{"compound": "PdPt2Sb2", "space_group": "R-3m", "system": "-2% uniaxial strain along [1-100]", "method": "PET-OMat-S (machine-learned potential)", "volume [Å³ per atom]": 20}
{"compound": "ZrCuNi3Ga", "space_group": "R3m", "method": "r²SCAN+rVV10", "volume [Å³ per atom]": 13}
{"compound": "Lu3C", "space_group": "Immm, #71", "method": "HISS", "volume [Å³ per atom]": 23}
{"compound": "CuK4CsO2Se", "space_group": "P4/mmm, #123", "method": "DFT-PBEsol", "volume [Å³ per atom]": 28}
{"compound": "CrGa2", "space_group": "P6/mmm", "method": "DFT-r2SCAN", "volume [Å³ per atom]": 15}
{"compound": "Sc2P", "space_group": "P4/nmm, #129", "method": "DFT-HSE06", "volume [Å³ per atom]": 18}
{"compound": "RuTa2", "space_group": "I4/mmm, #139", "method": "DFT-r2SCAN", "volume [Å³ per atom]": 16}
{"compound": "InS", "space_group": "R3m, #160", "method": "rVV10", "volume [Å³ per atom]": 27, "expt.": "InS (Pnnm): volume = 23.29 Å³/atom (diffraction)"}
{"compound": "Zr2N2Te", "space_group": "P63/mmc", "system": "-2% biaxial strain in the (0001) plane", "method": "r²SCAN+rVV10", "volume [Å³ per atom]": 16}
{"compound": "SnPb4SeTe4", "space_group": "C2/m", "system": "+2% uniaxial strain along [001]", "method": "MACE-MPA-0 (machine-learned potential)", "volume [Å³ per atom]": 34}
{"compound": "Al2W3", "space_group": "P4/mbm, #127", "method": "PET-MAD-S 1.6 (machine-learned potential)", "volume [Å³ per atom]": 15}
{"compound": "MoW3C4", "space_group": "P-6m2, #187", "method": "DFT-r2SCAN", "volume [Å³ per atom]": 10}
{"compound": "IrMo3", "space_group": "Pm-3n, #223", "system": "+1% strain applied along the [111] axis", "method": "DFT-PBEsol", "volume [Å³ per atom]": 15}
{"compound": "GaBiSeO6", "space_group": "P312, #149", "method": "DFT-r2SCAN", "volume [Å³ per atom]": 12}
{"compound": "MgTe", "space_group": "F-43m", "method": "SCAN", "volume [Å³ per atom]": 34, "expt.": "MgTe (P63mc): volume = 33.00 Å³/atom (diffraction)"}
{"compound": "GaAcF6", "space_group": "R-3m, #166", "system": "at a pressure of 16 GPa", "method": "DFT-r2SCAN", "volume [Å³ per atom]": 11}